Computed values

When MgYFe4 [F-43m] is calculated with PET-OMat-S (machine-learned potential), the cell volume per atom is 14.8 Å^3/atom.

We ran r2SCAN-L on TiS [P-6m2, hexagonal] (shear strain of +2.25% between the [1-100] and [0001] directions) and found that its density of electronic states g(E) within roughly 0.2 eV on either side of the Fermi level is 0.181 states/eV per atom, its Fermi velocity averaged over the Fermi surface is 2.218 10⁵ m/s, its strain energy is 3.252 meV atom⁻¹ and its shear stress σ_s is 3.106 GPa.

When LaCu2Zn2 [I4/mmm, tetragonal] (+2% (110) biaxial strain) is calculated with AM05, the density of electronic states g(E) within roughly 0.2 eV on either side of the Fermi level is 0.628 states/eV per atom, the strain energy is 2.158 meV atom⁻¹ and the average in-plane normal stress (+ tensile, − compressive) is 0.945 GPa.

We ran revTPSS on Ru2GaAl [P4/mmm] and found that its ΔH_f is -0.51 eV/atom.

We ran r2SCAN+rVV10 on CaCdBi2S4Br2 [C2/m, monoclinic] and found that its ΔH_f is -1.19 eV/atom.

We ran MVS on LaCuAgGe2 [I-4m2, tetragonal] and found that its density of electronic states g(E) within roughly 0.2 eV on either side of the Fermi level is 0.254 states/eV per atom.

We ran PET-OMAD-S+D3(BJ) (machine-learned potential) on GaAl5N6 [P31m, trigonal] and found that its elastic tensor component C44 is 101.1 GPa, its Poisson's ratio from the Hill-averaged bulk and shear moduli is 0.260, its theoretical Vickers hardness (H_v, empirical model) is 17.14 GPa, its isotropic aggregate V_P is 9.565 km/s, its speed of sound (shear waves, polycrystal) is 5.444 km/s and its θ_D from the mean sound velocity is 824.6 K.

When Pd3Au [I4/mmm] is calculated with optB88-vdW, the cell volume per atom is 15.9 Å^3/atom.

When SnZn4Te2Se3 [Cm, monoclinic] is calculated with rev-vdW-DF2, the average electron effective mass is 0.24 m_e.

We ran r2SCAN+rVV10 on ordered Mo0.25W0.75Te2 [P-6m2, hexagonal] (remark: without LO-TO splitting) and found that its highest optical phonon frequency at Γ is 278 cm⁻¹.

When LaScNiCu [Amm2, orthorhombic] (lattice fixed to that of LaYNiCu) is calculated with PBEsol (remark: doubtful), the Fermi velocity averaged over the Fermi surface is 2.888 10⁵ m/s.

We ran LDA on Y2PtTe [R3m, rhombohedral] and found that its density of electronic states g(E) within roughly 0.2 eV on either side of the Fermi level is 0.344 states/eV per atom and its Fermi velocity averaged over the Fermi surface is 3.148 10⁵ m/s.

When ScMoSnN [P-6m2, hexagonal] is calculated with PBEsol+DMFT, the highest long-lived on-site d-electron moment in the paramagnetic (PM) phase is 0.145 μ_B, the largest equal-time local magnetic moment of any d shell is 1.741 μ_B and the mass enhancement factor is 1.120.

When ScHfNi [P4/nmm, tetragonal] is calculated with r²SCAN, the ρλ along the c-axis is 14.20 10⁻¹⁶ Ω m².

When AlGa3N3As [Cm, monoclinic] is calculated with r²SCAN, the mean distance d_avg of the 4 nearest atoms from the As site is 2.284 Å.

When LaPd2In [R-3m, rhombohedral] is calculated with PBEsol, the density of electronic states g(E) within roughly 0.2 eV on either side of the Fermi level is 0.528 states/eV per atom, the Fermi velocity averaged over the Fermi surface is 5.602 10⁵ m/s, the G_VRH is 32.12 GPa, the E_Hill is 85.40 GPa, the elastic tensor component C11 is 149.7 GPa and the elastic tensor component C12 is 77.56 GPa.

We ran r²SCAN on RbNaZrF6 [P312, trigonal] (remark: doubtful) and found that its average electron effective mass is 3.44 m_e.

When CsNa2Sb [R-3m] is calculated with PBEsol, the bulk modulus is 11 GPa.

When Rh2ZnGe [Fm-3m] is calculated with rSCAN, the ΔH_f is -0.52 eV/atom.

We ran MACE-MPA-0 (machine-learned potential) on BaBeGeO4 [Cm, monoclinic] and found that its ΔH_f is -2.56 eV/atom.

We ran r²SCAN on ZrTaMo3 [Fmm2, orthorhombic] and found that its unit-cell edge length a is 3.217 Å, its b-axis lattice constant is 4.708 Å, its lattice parameter c is 22.62 Å, its volumetric mass density is 10.86 g/cc, its mean nearest-neighbour distance is 2.711 Å and its average distance from Zr to its 8 nearest neighbors is 2.869 Å.

When ZnCuIr4Sn4 [C2/m, monoclinic] is calculated with r²SCAN, the density of electronic states g(E) within roughly 0.4 eV on either side of the Fermi level is 0.424 states/eV per atom, the highest Γ-point phonon frequency of the simulation cell is 210.2 cm⁻¹ and the formation energy referenced to the P-3m1 phases of ZnIr2Sn2 and CuIr2Sn2 is -1.846 meV atom⁻¹.

As measured, unstrained NbNi3 (Pmmn) has a volume of 12.44 Å³/atom (diffraction). We ran PET-OMat-S (machine-learned potential) on NbNi3 [Pmmn] (-0.8% biaxial strain in the (010) plane) and found that its cell volume per atom is 12.2 Å^3/atom.

We ran r²SCAN on InGaZnO4 [R3m] and found that its static relative permittivity is 10.6.